Relaxed structures from a DFT study of Co on Ti's site in PbTiO3 (P4mm)

They can include metastable forms and reference structures, such as a clean host or a free molecule. Learned potentials proposed many of the starting structures, and made any amorphous part.

A periodic cell (1 Co, 36 O, 12 Pb and 11 Ti atoms, net moment 3 μB), relaxed in DD-RSH-CAM:
60
Lattice="7.6846 -3.8423 4.4826 3.8423 7.6846 -4.4826 -3.8423 7.6846 4.4826" pbc="T T T"
Pb 3.863 7.665 -4.329
O 3.835 5.729 -2.809
Ti 5.762 5.766 -2.334
O 1.964 9.604 -0.658
O 1.921 1.915 -0.615
O 1.943 5.807 -0.649
O 5.768 5.756 -0.624
Pb 0.018 3.857 0.15
Pb -0.001 7.692 0.141
Pb 7.676 3.842 0.152
Pb 3.835 3.869 0.152
Pb 3.838 7.689 0.184
Pb 7.691 7.68 0.156
Pb -0.002 11.527 0.156
Pb 3.839 11.516 0.157
O 0.033 1.927 1.636
O 3.812 1.918 1.645
O 1.938 7.699 1.64
O 1.921 -0.069 1.662
O 5.754 -0.002 1.692
O 7.67 1.928 1.689
O 5.746 3.848 1.679
O 9.616 3.846 1.666
O 1.923 3.914 1.659
O -0.007 5.798 1.674
O 3.853 5.801 1.658
O 7.691 5.761 1.69
O 5.774 7.688 1.709
O -0.01 9.59 1.69
O 3.851 9.604 1.707
O 1.921 11.511 1.661
Co 1.926 1.922 1.95
Ti 5.736 1.924 2.136
Ti 9.604 1.931 2.128
Ti 1.917 5.761 2.143
Ti 5.766 5.762 2.148
Ti 9.634 5.76 2.12
Ti 1.923 9.608 2.145
Ti 5.768 9.604 2.176
O 5.73 1.933 3.842
O -1.907 5.734 3.844
O 1.926 9.6 3.85
O 5.758 -1.908 3.862
O 1.923 1.915 3.895
O 5.739 5.737 3.856
O 1.93 5.776 3.853
O 5.764 9.595 3.886
Pb -0.011 7.665 4.641
Pb 3.823 7.684 4.639
Pb 3.848 3.851 4.672
O 5.774 0.002 6.145
O 3.843 1.912 6.188
O 1.929 3.833 6.195
O 5.734 3.845 6.153
O 0.009 5.732 6.168
O 3.838 5.749 6.16
O 5.747 7.673 6.181
Ti 5.766 1.911 6.62
Ti 1.91 5.762 6.639
Ti 5.765 5.77 6.634

A periodic cell (1 Co, 36 O, 12 Pb and 11 Ti atoms, charge +2, net moment 5 μB), relaxed in DD-RSH-CAM with forces of up to 0.12 eV/Å left:
60
Lattice="7.6846 -3.8423 4.4826 3.8423 7.6846 -4.4826 -3.8423 7.6846 4.4826" pbc="T T T"
Pb 3.805 7.69 -4.354
O 3.838 5.778 -2.784
Ti 5.717 5.757 -2.351
O 5.763 5.8 -0.652
O 1.956 1.92 -0.603
O 1.857 5.694 -0.629
O 1.887 9.599 -0.609
Pb 3.847 3.816 0.119
Pb 7.673 3.828 0.144
Pb -0.001 7.677 0.109
Pb -0.008 11.514 0.148
Pb 3.857 7.677 0.167
Pb 7.692 7.674 0.174
Pb 3.822 11.557 0.166
Pb -0.046 3.851 0.389
O 1.936 0.035 1.601
O 5.772 -0.016 1.618
O -0.074 1.947 1.632
O 3.91 1.877 1.631
O 7.694 1.901 1.628
O 1.898 3.817 1.619
O -0.005 5.72 1.645
O 5.791 3.831 1.703
O 9.571 3.839 1.709
O 3.832 5.751 1.684
O 7.677 5.789 1.655
O 1.913 7.668 1.652
O 5.749 7.689 1.695
O 0.001 9.613 1.667
O 3.838 9.594 1.689
O 1.94 11.54 1.69
Co 1.924 1.913 1.963
Ti 5.831 1.92 2.139
Ti 9.593 1.89 2.146
Ti 1.935 5.795 2.128
Ti 5.755 5.761 2.143
Ti 1.909 9.588 2.125
Ti 9.559 5.725 2.169
Ti 5.748 9.604 2.172
O 5.815 -1.829 3.842
O 5.883 1.826 3.847
O 1.912 1.917 3.844
O 1.881 5.806 3.837
O 5.766 5.756 3.847
O 1.875 9.536 3.836
O -1.851 5.835 3.877
O 5.743 9.597 3.876
Pb 3.874 7.684 4.569
Pb 3.843 3.868 4.668
Pb 0.027 7.693 4.847
O 5.771 3.844 6.149
O 3.863 5.741 6.149
O 0.007 5.818 6.114
O 5.753 0.021 6.162
O 3.84 1.937 6.202
O 1.907 3.858 6.184
O 5.772 7.669 6.157
Ti 1.979 5.763 6.62
Ti 5.795 5.774 6.642
Ti 5.739 1.977 6.651

A periodic cell (36 O, 12 Pb and 12 Ti atoms), relaxed in HSE06:
60
Lattice="7.6846 -3.8423 4.4826 3.8423 7.6846 -4.4826 -3.8423 7.6846 4.4826" pbc="T T T"
Pb 3.849 7.669 -4.382
O 3.839 5.745 -2.84
Ti 5.765 5.747 -2.375
O 1.93 1.901 -0.66
O 1.928 5.747 -0.653
O 5.756 5.738 -0.653
O 1.938 9.585 -0.654
Pb 0.001 3.824 0.102
Pb 3.863 3.837 0.095
Pb 7.699 3.825 0.103
Pb 0.017 7.667 0.102
Pb 3.843 7.671 0.098
Pb 7.689 7.672 0.108
Pb -0.007 11.511 0.104
Pb 3.848 11.518 0.097
O 1.918 -0.018 1.646
O 5.765 -0.016 1.643
O 0.004 1.901 1.638
O 7.688 1.904 1.642
O 1.923 3.826 1.649
O 5.761 3.827 1.645
O 9.605 3.829 1.644
O 0 5.745 1.644
O 3.844 5.745 1.646
O 7.689 5.744 1.648
O 1.921 7.67 1.645
O 5.765 7.668 1.643
O 0 9.587 1.642
O 3.845 9.586 1.649
O 1.92 11.511 1.644
O 3.841 1.901 1.652
Ti 1.927 1.911 2.111
Ti 5.766 1.906 2.107
Ti 9.61 1.907 2.111
Ti 1.928 5.745 2.107
Ti 5.769 5.75 2.109
Ti 9.613 5.749 2.109
Ti 1.927 9.592 2.107
Ti 5.765 9.595 2.106
O 5.771 -1.936 3.825
O 1.917 1.91 3.83
O 5.774 1.9 3.824
O -1.907 5.75 3.829
O 1.927 5.748 3.827
O 5.769 5.753 3.825
O 1.921 9.591 3.827
O 5.767 9.592 3.824
Pb 3.852 3.828 4.585
Pb 0.002 7.672 4.581
Pb 3.838 7.668 4.587
O 5.763 -0.017 6.13
O 3.848 1.903 6.123
O 1.924 3.827 6.126
O 5.765 3.825 6.129
O 0.001 5.747 6.135
O 3.845 5.744 6.127
O 5.763 7.671 6.13
Ti 5.77 1.906 6.592
Ti 1.924 5.747 6.59
Ti 5.77 5.748 6.589

A periodic cell (36 O, 12 Pb and 12 Ti atoms), relaxed in DD-RSH-CAM with forces of up to 0.11 eV/Å left:
60
Lattice="7.6846 -3.8423 4.4826 3.8423 7.6846 -4.4826 -3.8423 7.6846 4.4826" pbc="T T T"
Pb 3.847 7.672 -4.362
O 3.837 5.747 -2.834
Ti 5.763 5.749 -2.371
O 1.928 1.903 -0.669
O 1.924 5.748 -0.661
O 5.75 5.734 -0.661
O 1.934 9.585 -0.661
Pb 0 3.825 0.124
Pb 3.868 3.837 0.113
Pb 7.698 3.828 0.122
Pb 0.016 7.667 0.123
Pb 3.84 7.67 0.121
Pb 7.688 7.673 0.132
Pb -0.009 11.513 0.125
Pb 3.845 11.517 0.118
O 5.764 -0.015 1.648
O 0.002 1.902 1.646
O 7.687 1.906 1.646
O 5.759 3.828 1.649
O 9.604 3.83 1.649
O 5.763 7.67 1.65
O -0.002 9.59 1.648
O 1.918 11.513 1.647
O 1.916 -0.016 1.652
O 3.839 1.902 1.658
O 1.922 3.827 1.658
O -0.001 5.747 1.651
O 3.843 5.746 1.651
O 7.688 5.745 1.655
O 1.921 7.671 1.651
O 3.843 9.586 1.655
Ti 1.926 1.914 2.117
Ti 5.764 1.907 2.111
Ti 9.606 1.909 2.116
Ti 1.927 5.745 2.111
Ti 9.611 5.749 2.114
Ti 5.768 5.75 2.114
Ti 1.923 9.592 2.11
Ti 5.762 9.597 2.111
O 5.77 -1.936 3.816
O 1.917 1.911 3.823
O 5.772 1.9 3.814
O 1.925 5.749 3.817
O -1.909 5.75 3.821
O 5.767 5.752 3.817
O 1.916 9.596 3.819
O 5.763 9.595 3.815
Pb 3.851 3.83 4.607
Pb 0 7.674 4.603
Pb 3.836 7.667 4.61
O 5.76 -0.015 6.138
O 3.846 1.905 6.129
O 1.923 3.829 6.131
O 5.765 3.826 6.135
O -0.001 5.749 6.142
O 3.843 5.746 6.132
O 5.76 7.673 6.136
Ti 5.768 1.907 6.598
Ti 1.921 5.748 6.594
Ti 5.766 5.749 6.592

A periodic cell (1 Co, 36 O, 12 Pb and 11 Ti atoms, net moment 5 μB), relaxed in HSE06 with forces of up to 0.18 eV/Å left:
60
Lattice="7.6846 -3.8423 4.4826 3.8423 7.6846 -4.4826 -3.8423 7.6846 4.4826" pbc="T T T"
Pb 3.886 7.694 -4.338
O 3.844 5.734 -2.805
Ti 5.761 5.769 -2.321
O 1.922 1.919 -0.653
O 1.94 5.789 -0.639
O 5.773 5.753 -0.6
O 1.961 9.608 -0.644
Pb 0.043 3.829 0.136
Pb 3.807 3.835 0.148
Pb 7.673 3.845 0.141
Pb 0.008 7.684 0.124
Pb 0.008 11.53 0.131
Pb 3.821 7.682 0.154
Pb 7.702 7.675 0.155
Pb 3.829 11.528 0.159
O 1.921 -0.052 1.674
O 5.74 0.004 1.691
O 0.043 1.922 1.651
O 3.799 1.921 1.671
O 7.672 1.927 1.694
O 5.743 3.842 1.679
O 9.625 3.848 1.666
O 1.918 3.895 1.668
O -0.005 5.788 1.67
O 3.844 5.787 1.676
O 7.691 5.759 1.68
O 1.926 7.698 1.658
O 5.771 7.692 1.691
O 0 9.6 1.669
O 3.853 9.601 1.697
O 1.929 11.511 1.663
Co 1.926 1.923 2.111
Ti 5.746 1.925 2.143
Ti 9.606 1.927 2.123
Ti 5.758 5.766 2.14
Ti 9.63 5.758 2.123
Ti 1.917 5.758 2.155
Ti 1.92 9.603 2.15
Ti 5.769 9.603 2.181
O 1.918 1.92 3.842
O 5.759 -1.911 3.872
O 5.735 1.933 3.86
O -1.901 5.737 3.851
O 1.924 5.773 3.875
O 5.746 5.752 3.858
O 1.917 9.604 3.87
O 5.768 9.594 3.899
Pb 3.85 3.849 4.638
Pb -0.028 7.692 4.635
Pb 3.821 7.689 4.624
O 5.775 -0.003 6.135
O 5.744 3.841 6.144
O 3.842 1.909 6.168
O 1.927 3.83 6.186
O 0.004 5.733 6.167
O 3.829 5.763 6.152
O 5.751 7.683 6.158
Ti 5.771 1.916 6.614
Ti 1.916 5.761 6.635
Ti 5.764 5.769 6.599

A periodic cell (1 Co, 36 O, 12 Pb and 11 Ti atoms, net moment 5 μB), relaxed in DD-RSH-CAM with forces of up to 0.12 eV/Å left:
60
Lattice="7.6846 -3.8423 4.4826 3.8423 7.6846 -4.4826 -3.8423 7.6846 4.4826" pbc="T T T"
Pb 3.871 7.674 -4.325
O 3.836 5.732 -2.805
Ti 5.76 5.766 -2.333
O 1.933 5.796 -0.65
O 1.964 9.605 -0.659
O 1.924 1.919 -0.627
O 5.773 5.75 -0.622
Pb 0.03 3.851 0.148
Pb 0 7.687 0.142
Pb 7.672 3.844 0.154
Pb 3.822 3.856 0.158
Pb 3.824 7.677 0.175
Pb 7.704 7.672 0.175
Pb -0.003 11.526 0.151
Pb 3.828 11.529 0.174
O 0.028 1.924 1.635
O 3.818 1.923 1.645
O 1.924 -0.069 1.667
O 5.748 0 1.691
O 7.669 1.925 1.689
O 5.748 3.849 1.684
O 9.616 3.846 1.667
O 1.921 3.913 1.665
O -0.009 5.79 1.674
O 3.85 5.794 1.677
O 7.691 5.766 1.681
O 1.929 7.696 1.654
O 5.772 7.691 1.704
O -0.003 9.599 1.682
O 3.85 9.6 1.702
O 1.93 11.512 1.657
Co 1.926 1.922 1.982
Ti 5.739 1.925 2.138
Ti 9.603 1.927 2.128
Ti 1.916 5.76 2.15
Ti 5.762 5.766 2.147
Ti 9.636 5.757 2.118
Ti 1.923 9.605 2.149
Ti 5.768 9.603 2.178
O 5.728 1.93 3.844
O -1.902 5.731 3.838
O 5.749 -1.909 3.854
O 1.92 1.917 3.868
O 5.755 5.749 3.856
O 1.923 5.775 3.861
O 1.927 9.604 3.851
O 5.765 9.596 3.887
Pb -0.017 7.675 4.643
Pb 3.824 7.688 4.641
Pb 3.859 3.856 4.662
O 5.768 -0.001 6.133
O 3.843 1.914 6.183
O 1.928 3.829 6.19
O 5.744 3.846 6.156
O 0.007 5.727 6.159
O 3.837 5.755 6.165
O 5.751 7.679 6.174
Ti 5.768 1.915 6.617
Ti 1.915 5.761 6.632
Ti 5.765 5.771 6.626
